PBE0@PBE predicts that monoclinic MgIn2S2Se2 in C2 has a computed smallest direct gap of 3.079 eV.
DFT-r2SCAN gives D022 VAl3 in I4/mmm (remark: doubtful) a DOS within ~0.2 eV of E_F of 0.157 states/eV per atom.
PET-OMat-S+D3(BJ) (machine-learned potential) predicts that monoclinic In4GaP3Sb2 in Cm has a polycrystalline shear modulus in the Voigt-Reuss-Hill approximation of 26.29 GPa and a VRH Young's modulus of 67.77 GPa.
DFT-PBE gives WN in P63/mmc an atomic volume of 10.3 Å³/atom. In experiments on WN (P-6m2), the volume is 10.23 Å³/atom (diffraction).
DFT-PBE gives hexagonal Na6SbBi in P-6m2 a heat of formation of -0.41 eV/atom.
HSE06@PBE gives orthorhombic Sn3Hf3N8 in Imm2 (using the Sn3Ge3N8 cell parameters) a computed smallest direct gap of 3.126 eV.
GFN1-xTB (tight binding) predicts that orthorhombic Ti2CN in Pmm2 (+1.6% strain applied along the [010] axis) has an E(ε) − E(0) of 2.658 meV per atom and an applied uniaxial stress (σ > 0 for tension) of 5.059 GPa.
DFT-PBE predicts that fcc copper (+1.6% strain applied along the [111] axis) has an atomic volume of 11.9 Å³/atom. When unstrained Cu (Fm-3m) is measured, the volume is 11.81 Å³/atom (diffraction).
PBE+D3(BJ)+SOC gives tetragonal AuAg9InSn in P4mm (+2% strain applied along the [001] axis) a DOS within ~0.4 eV of E_F of 0.298 states/eV per atom.
optB88-vdW predicts that rhombohedral dicalcium nitride in R-3m has a heat of formation of -0.97 eV/atom.
DFT-PBE predicts that rhombohedral Zr2RhAuSn2 in R3m (remark: doubtful: it includes the strain energy of another functional's geometry) has a heat of formation of -0.68 eV/atom.
PBE+U predicts that cubic Eu12Zn6Ge in Im-3 has a magnetic moment per atom of 4.78 μB per atom.
DFT-PBE predicts that delta-TiH2 in Fm-3m (at 9 GPa) has a lowest zone-centre optic mode frequency (negative when imaginary) of 1198 cm⁻¹.
CHGNet 0.3.0 (machine-learned potential) predicts that alpha-sodium molybdate (+2% biaxial (001) strain at constant perpendicular cell length) has an E(ε) − E(0) of 3.300 meV per atom and an average in-plane stress (tensile positive) of 1.744 GPa.
PBE+D3(BJ) gives monoclinic ScSb3Se3Te3 in Cm an effective mass of electrons of 0.21 m0.
DFT-PBEsol gives monoclinic Ag3CuNi2Sn2 in Pm (biaxially strained by -2% in the (001) plane) an atomic volume of 15.3 Å³/atom.
DFT-PBE predicts that orthorhombic Ni3Ag in Cmmm has a computed band gap of 0.00 eV.
DFT-PBEsol gives monoclinic Al6Sb5As in Pm a heat of formation of -0.15 eV/atom.
DFT-PBE gives beta-YDS in C2/m (-0.8% strain applied along the [001] axis) a lattice parameter a of 6.927 Å, a unit-cell edge length b of 9.094 Å, a c of 4.743 Å, a volumetric mass density of 3.930 g/cm³, a mean nearest-neighbor separation of 1.755 Å and a minimum distance from O to its nearest neighbors of 1.638 Å. When Y2Si2O7 (C2/m) is measured, a = 6.875, b = 8.97, c = 4.721 Å (powder diffraction, on the paper's own axes). When unstrained Y2Si2O7 (β, C2/m) is measured, the density is 4.02 g/cm³ (theoretical (X-ray) density).
DFT-PBEsol gives orthorhombic iron monoboride in Pnma (biaxially strained by -1.5% in the (001) plane) an atomic volume of 7.6 Å³/atom. In experiments on unstrained FeB (Pnma), the volume is 8.23 Å³/atom (300 K, diffraction).
DFT-PBE predicts that Ba2PbSnO6 in P4/mmm (+1% biaxial strain in the (001) plane, other dimensions held) (remark: doubtful) has a DOS within ~0.2 eV of E_F of 0.066 states/eV per atom.
DFT-PBE gives ε-Ag2V4O11 in C2/m (+3% uniaxial strain along [001]) (remark: doubtful) a directionally averaged hole effective mass (harmonic mean) of 1.930 m0.
DFT-PBEsol predicts that monoclinic Ta3V in P2/m (biaxially strained by +0.8% in the (001) plane) has a lattice parameter a of 2.825 Å, a unit-cell edge length b of 4.556 Å, a c of 5.282 Å, a volumetric mass density of 14.74 g/cm³, a mean nearest-neighbor separation of 2.747 Å and a minimum distance from Ta to its nearest neighbors of 2.734 Å.
CHGNet 0.3.0 (machine-learned potential) predicts that trigonal ScIn2GaN4 in P3m1 (biaxially strained by -1.2% in the (0001) plane) has an E(ε) − E(0) of 2.027 meV per atom and an average in-plane stress (tensile positive) of -1.845 GPa.
MACE-MPA-0 (machine-learned potential) predicts that orthorhombic K2SbNbO6 in Pmm2 has an atomic volume of 13.2 Å³/atom.
DFT-PBEsol predicts that trigonal titanium(IV) sulfide in P-3m1 has a Fermi-level density of states of 0.191 states/eV per atom and a ⟨v_F⟩ of 3.288 10⁵ m/s.
DFT-PBEsol predicts that monoclinic Pb2ZnO3 in C2/m has a heat of formation of -1.14 eV/atom.
DFT-PBE gives beta-PtAl (biaxially strained by +1.5% in the (001) plane) an atomic volume of 14.8 Å³/atom.
PBE+D3(BJ) gives triclinic Zr2Br3Cl5 in P1 (+2% biaxial (001) strain at constant perpendicular cell length) a mean nearest-neighbor separation of 2.449 Å, a minimum distance from Zr to its nearest neighbors of 2.330 Å and a maximum distance from Zr to its first-shell neighbors of 2.824 Å.
DFT-r2SCAN predicts that hexagonal Mn3Ir in P63/mmc has a lowest zone-centre optic mode frequency (negative when imaginary) of -75.47 cm⁻¹.
SevenNet-l3i5 (machine-learned potential) predicts that tetragonal RuPt2Ni3Si6 in P4mm (remark: doubtful: it relaxed to a cell whose proportions differ from the given one's by over 8%) has a C11 of 160.4 GPa, a C12 of 178.9 GPa, a C13 of 82.09 GPa, a C33 of 173.9 GPa and a C44 of 40.55 GPa.
HSEsol gives tetragonal tin in I4/mmm a computed band gap of 0.00 eV. In the lab, Sn (α, Fd-3m) shows a band gap of 0.0 eV (0 K).